First-principles data

| crystal | space group | case | functional | remark | ΔEf [eV atom⁻¹] | lab value |
|---|---|---|---|---|---|---|
| TiAl3C3 | P63/mmc | - | optB88-vdW | doubtful: it includes the strain energy of another functional's geometry | -0.41 | - |
| Sc2GaAlO6 | R3 | - | DFT-LDA | doubtful: it includes the strain energy of another functional's geometry | -3.31 | - |
| rutile SnO2 | P42/mnm | - | DFT (PBEsol) | - | -1.78 | formation enthalpy -577.6 kJ/mol, or -1.995 eV/atom (298 K) |
| Cs2O | Pnma | - | r²SCAN+rVV10 | doubtful: it includes the strain energy of another functional's geometry | -1.16 | Cs2O (R-3m): formation enthalpy -345.9 kJ/mol (298 K, thermochemical tables) |
| NbNiSi | P4222 | - | DFT (PBE) | - | -0.09 | - |
| NiCuGe2 | Pnnm | - | RPBE | - | -0.08 | - |
| AuNiSb2 | P-3m1 | - | PET-OMat-S (machine-learned potential) | - | -0.18 | - |
| Sc3Al2GaN6 | C2/m | - | DFT (PBEsol) | - | -1.37 | - |
| PbHgSe2 | R-3m | - | SevenNet-l3i5 (machine-learned potential) | - | -0.30 | - |
| Al3BP4 | P-43m | - | PBE+D3(BJ) | doubtful: it includes the strain energy of another functional's geometry | -0.39 | - |
| TaNbCN | Pmm2 | - | PET-OMat-S (machine-learned potential) | - | -0.76 | - |
| NbWCN | Pmm2 | - | DFT (PBE) | - | -0.63 | - |
| Sr2HfRuO6 | I4/m | - | r²SCAN+rVV10 | doubtful: it includes the strain energy of another functional's geometry | -2.97 | - |
| ordered WS0.75Te1.25 | Pm | - | rev-vdW-DF2 | - | -0.31 | - |
| Ge3ZrPtS7 | I4mm | - | MACE-MPA-0 (machine-learned potential) | - | -0.30 | - |
| Nb3MoS5Se3 | Cm | - | r2SCAN meta-GGA | doubtful: it includes the strain energy of another functional's geometry | -1.00 | - |
| ordered Ga0.5In0.5P | P3m1 | - | DFT-LDA | - | -0.27 | - |
| RuPt5GeSi5 | Pm | - | DFT (PBE) | - | -0.55 | - |
| Sc3BiO6 | R32 | R3 ordering, 38% unlike pairs | MACE-MPA-0 (machine-learned potential) | - | -3.06 | - |
| InAl2N2As | Imm2 | - | PET-OMAD-S (machine-learned potential) | - | -0.58 | - |
| MoSe2 | - | freestanding sheet | DFT-LDA | - | -0.69 | - |
| Cs2Pb2Cl3Br3 | Pmmm | - | PBE+SOC | doubtful: it includes the strain energy of another functional's geometry | -1.58 | - |
| MnFe2Ni9 | P4/mmm | - | DFT (PBEsol) | - | -0.09 | - |
| Hf3Sn3N8 | P-6 | - | r2SCAN meta-GGA | - | -0.74 | - |